1. La2CCl2 (space group P-3m1): MACE-MPA-0+D3(BJ) (machine-learned potential) volume 25.3 Å³/atom
2. Mo2S2SeTe, 2D sheet, +0.8% biaxial strain in its plane: MGGAC share of 589 nm light that the free film absorbs 7.151 %, share of 193 nm light that the free film absorbs 14.17 %
3. monoclinic Ga4Al3In3P4Sb6 (space group Cm, monoclinic): r²SCAN volume 27.0 Å³/atom
4. L21 FeCo2Ge, -3% biaxial strain in the (110) plane, other dimensions held: LDA (remark: doubtful: the average over energy may be far from the value at the Fermi level itself, and can even change the other way) density of states within about 0.2 eV of the Fermi level 1.417 states/eV per atom
5. WP4 (space group C2/c): SevenNet-0 (machine-learned potential) energy of formation -0.29 eV/atom
6. tetragonal Fe2ZrSn2 (space group I4/mmm, tetragonal): LDA (VWN) net moment 0.98 μB/atom
7. cubic SrCaFeGeO6 (space group F-43m, cubic): HSE06 net moment 0.40 μB/atom
8. rhombohedral RuAgF6 (space group R-3, rhombohedral), -2.4% uniaxial strain along [0001]: HSE06 lattice constant a 5.676 Å, lattice constant c 14.85 Å, density 3.885 g/cm³, mean distance to the nearest neighbour 1.937 Å, shortest distance from F to its first shell of neighbours 1.863 Å, longest distance from F to its first shell of neighbours 1.863 Å
9. monoclinic Ca3La6BC2Ge3 (space group C2/m, monoclinic): r²SCAN energy of formation -0.41 eV/atom
10. hexagonal Cr4MoN3 (space group P6_3/mmc, hexagonal): MS1 (remark: not the ground state; doubtful: it includes the strain energy of another functional's geometry) energy of formation -0.27 eV/atom
11. monoclinic Co6NiPd (space group Pm, monoclinic): r²SCAN lattice constant a 2.534 Å, lattice constant b 8.190 Å, lattice constant c 4.346 Å, density 9.548 g/cm³, mean distance to the nearest neighbour 2.459 Å
12. trigonal GeSi10C5 (space group P3m1, trigonal): rev-vdW-DF2 (remark: doubtful: it includes the strain energy of another functional's geometry) energy of formation 0.60 eV/atom
13. LiCdCl3 (space group Cmc21), on the lattice of LiZnCl3: HSE06+D3(BJ) theoretical band gap 4.77 eV
14. rhombohedral Li2CaAg2P2 (space group R-3m, rhombohedral), -1.6% biaxial strain in the (10-10) plane: HSE06 theoretical band gap 0.00 eV
15. PdSi3 (space group Pmmn): r²SCAN energy of formation 0.13 eV/atom
16. orthorhombic Ag3BrI2 (space group Imm2, orthorhombic): LDA transverse speed of sound in a polycrystal 0.843 km/s, elastic Debye temperature 91.00 K
17. SrMg2Te3 (space group P-3m1): mTASK mean electron mass 0.35 m_e
18. triclinic La4InGa3O12 (space group P-1, triclinic): MACE-MPA-0 (machine-learned potential) energy of formation -2.79 eV/atom
19. Sr2CuN2O8 (space group C2/m): HSE06 largest spin moment on one atom 0.701 μB
20. triclinic C15H10O2 (space group P-1, triclinic), at 4.5 GPa: HSE06+D3 theoretical smallest direct gap 2.202 eV
21. orthorhombic Mo2IrAg2Pt3 (space group Pmm2, orthorhombic), -1% uniaxial strain along [001]: MS0 theoretical band gap 0.00 eV
22. hexagonal germanium(II) selenide (space group P6_3/mmc, hexagonal), +2.4% biaxial strain in the (10-10) plane: r²SCAN volume 23.1 Å³/atom; vs experimental value: unstrained GeSe (Pnma): volume = 22.57 Å³/atom (diffraction)
23. rhombohedral Pt2Sn5 (space group R-3m, rhombohedral): PBEsol bulk modulus 90 GPa
24. orthorhombic Pb3CdSSe3 (space group Imm2, orthorhombic): r2SCAN+rVV10 lattice constant a 4.103 Å, lattice constant b 8.549 Å, lattice constant c 12.26 Å, density 7.746 g/cm³, mean distance to the nearest neighbour 2.774 Å, shortest distance from S to its first shell of neighbours 2.690 Å
25. tetragonal Nb5Mn (space group P4/mmm, tetragonal), +2% uniaxial strain along [100], other dimensions held: MS-B86bl density of states within about 0.2 eV of the Fermi level 0.983 states/eV per atom
26. orthorhombic carbon diselenide (space group Cmce, orthorhombic): r²SCAN onset of strong absorption (10 per μm) 2.530 eV, reflectance at 589 nm 25.26 %, refractive index at 589 nm 3.021, extinction coefficient at 589 nm 0.001, refractive index at 193 nm 1.347, extinction coefficient at 193 nm 0.514
27. tetragonal Sr2ZrO2Te2 (space group I4/mmm, tetragonal): LDA volume 21.4 Å³/atom
28. cubic LaNbCo4 (space group F-43m, cubic): TM density of states within about 0.2 eV of the Fermi level 1.306 states/eV per atom
29. Ti3TaAl2C2 (space group P3m1), +1.5% biaxial strain in the (10-10) plane: LDA density of states within about 0.2 eV of the Fermi level 0.376 states/eV per atom
30. monoclinic PtSnSe3 (space group C2/m, monoclinic): vdW-DF hole mass (harmonic mean over directions) 0.944 m_e
31. cubic V2CrFe (space group Fm-3m, cubic), on the lattice of V2MoFe: OFR2 density of states within about 0.2 eV of the Fermi level 0.441 states/eV per atom, largest spin moment on one atom 0.032 μB
32. rhombohedral RuVO3 (space group R-3, rhombohedral): SevenNet-0 (machine-learned potential) lowest optical phonon at the zone centre (negative if imaginary) 64.33 cm⁻¹